First-principles data

At the HSE06 level, cubic Au4InSb (#216) shows a calculated band gap Eg of 0.0 eV.
At the PW91 level, rhombohedral ordered ZnS0.5Se0.5 (#160) (uniaxially strained by +2.4% along [0001], zero transverse strain) shows a calculated band gap Eg of 1.2 eV.
According to MACE-MPA-0 (machine-learned potential), hexagonal Lu2GaScS6 (#187) has a cell volume per atom of 23 A^3/atom.
In the lab, Cs2O (R-3m) shows a smallest direct gap of 2.2 eV (powder, 4.2 K, optical absorption). At the HSE06@PBE level, anti-CdCl2-type Cs2O shows a calculated Eg (direct) of 2.904 eV.
At the GW (G₀W₀@PBEsol) level, KLi2AuO2 (I4mm) shows a calculated band gap Eg of 4.6 eV.
Experimentally, unstrained Co2Al5 (P63/mmc) has a volume of 13.67 Å³/atom (diffraction). At the PET-OMAD-S (machine-learned potential) level, Co2Al5 (P63/mmc) (+3% biaxial strain in the (0001) plane) shows a cell volume per atom of 14 A^3/atom.
Measurements on InSb (F-43m) find a shear modulus of 23 GPa (isotropic average), a Young's modulus of 61.9 GPa (zincblende, isotropic polycrystal average), a C11 of 66.69 GPa (zincblende), a C12 of 36.7 GPa (ZnS type, single crystal, adiabatic), a C44 of 30.2 GPa (ZnS type, single crystal, adiabatic) and a Poisson's ratio of 0.298 (isotropic average of measured elastic constants). At the PET-MAD-S 1.6+D3(BJ) (machine-learned potential) level, zinc-blende InSb (#216) shows an arithmetic mean of the Voigt and Reuss shear moduli of 21.20 GPa, a polycrystalline Young's modulus (Hill) of 55.04 GPa, an elastic stiffness constant C11 of 63.15 GPa, an elastic stiffness constant C12 of 36.50 GPa, an elastic stiffness constant C44 of 28.95 GPa and a Hill-averaged Poisson ratio of 0.298.
According to PBE, trigonal PtNiSi3 (#156) (remark: doubtful: it includes the strain energy of another functional's geometry) has a formation energy of -0.2 eV atom⁻¹.
At the HSE06@PBE level, trigonal ZrSSe (#156) shows a calculated Eg (direct) of 2.274 eV.
As measured, GdB6 (Pm-3m) has an ordered moment of 6.9 μB (for Gd, by neutron diffraction). According to PBE, cubic GdB6 (#221) has a max. atomic spin moment ms of 6.998 μB.
According to PET-OMAD-S (machine-learned potential), tetragonal Pb2ZrNbO6 (#123) (+1% uniaxial strain parallel to [001]) has a strain energy Es of 1.144 meV atom⁻¹ and a uniaxial tensile stress (negative in compression) of 2.626 GPa.
According to PBE, tetragonal PbHg3SeTe3 (#123) has a DOS near EF (about ±0.2 eV) of 0.470 states/eV per atom.